Calculated properties

Calculations on Hf5 N6 Zr1 (P-6m2) with LDA (VWN) yield an electronic DOS in a window of about ±0.4 eV centered on the Fermi energy of 0.254 states/eV per atom.
Calculations on CdI2-type PtSe2 (ε_biax = -3% in the (0001) plane, all other strains zero) with PBE+D3(BJ) yield an electronic DOS in a window of about ±0.2 eV centered on the Fermi energy of 0.252 states/eV per atom, an average Fermi velocity of 4.954 10⁵ m/s, an elastic strain energy of 30.24 meV per atom and an average of the two in-plane principal stresses (tension taken as positive) of -8.575 GPa.
With DFT (PBEsol), we obtain for MnN2O6 (Pa-3) (-2% uniaxial strain along [111]) an a-axis length of 7.623 Å, a mass density of 2.685 g/cm³, an average nearest-neighbor distance of 1.360 Å, a shortest bond length from N to its first coordination sphere of 1.259 Å, a longest N–neighbour distance in the first coordination sphere of 1.260 Å and a mean strain normal to the load axis of 0.576 %. In the lab, unstrained MnN2O6 (phase not stated) shows a density of 2.2 g/cm³. In the lab, unstrained MnN2O6 (Pa-3) shows a = 7.527 Å (diffraction).
With MACE-MPA-0 (machine-learned potential), we obtain for ordered CdS0.25Se0.25Te0.5 (P3m1) (+2% strain applied along the [0001] axis) an elastic strain energy of 2.036 meV per atom and a stress along the uniaxial loading direction (positive for tension) of 1.015 GPa.
With PBE+D3(BJ), we obtain for I8 Nb1 Ti1 (C2) a formation enthalpy of -0.90 eV atom⁻¹.
Calculations on O6 Sn1 Sr2 Ti1 (P4/mmm) (pressure: 2 GPa) with DFT (PBE) yield a volume per atom of 12.9 A^3/atom.
Calculations on Ag1 Nb1 O3 (Pm-3m) with GW (G0W0@PBE) yield a calculated direct band gap of 2.800 eV. Experimentally, Ag1 Nb1 O3 (Pbcm) has a band gap of 2.8 eV (polycrystal, UV-vis absorption).
With DFT (PBEsol), we obtain for C2 Hf1 Nb1 (P-6m2) a volume per atom of 11.9 A^3/atom.
With r2SCAN meta-GGA, we obtain for Li2IrCd (F-43m) a volume per atom of 15.3 A^3/atom.
With DFT (PBEsol), we obtain for ordered Hg0.5Zn0.5S (P6_3mc) (+2.4% strain applied along the [11-20] axis) (remark: without LO-TO splitting) an ω_max(Γ) of 326 cm^-1.
With DFT (PBEsol), we obtain for Si1 Th1 (P6_3/mmc) (initial structure: wurtzite) a volume per atom of 32.5 A^3/atom. Experiment gives Si1 Th1 (Pnma) a volume of 24.08 Å³/atom (diffraction).
With PBE+U, we obtain for F7 Fe2 Li3 (C2/c) a formation enthalpy of -2.86 eV atom⁻¹.
With DFT (PBE), we obtain for Au1 Li2 Tl1 (F-43m) a volume per atom of 18.3 A^3/atom. Experimentally, it has a volume of 17.56 Å³/atom (diffraction).
Calculations on Ni1 S1 (Cmc2_1) with PET-OMat-S (machine-learned potential) yield a volume per atom of 15.8 A^3/atom. Measurements on Ni1 S1 (R3m) find a volume of 14.02 Å³/atom (diffraction).
With DFT (PBEsol), we obtain for Mg1 Pb1 Se2 (R-3m) a bulk modulus B0 of 59 GPa.
With DFT (PBE), we obtain for Pt1 Si4 Ti3 (Pm) (+1.5% biaxial strain parallel to (010)) an a-axis length of 5.031 Å, a length of lattice vector b of 3.684 Å, a c-axis lattice parameter of 6.555 Å, a mass density of 6.167 g/cm³, an average nearest-neighbor distance of 2.489 Å and a shortest bond length from Pt to its first coordination sphere of 2.467 Å.